Calculated properties

GdNi [Cmcm] | PBEsol | unit-cell parameter a 3.688 Å | b lattice parameter 10.114 Å | c lattice constant 4.172 Å; vs expt.: a = 3.778, b = 10.365, c = 4.221 Å (diffraction, on the paper's own axes)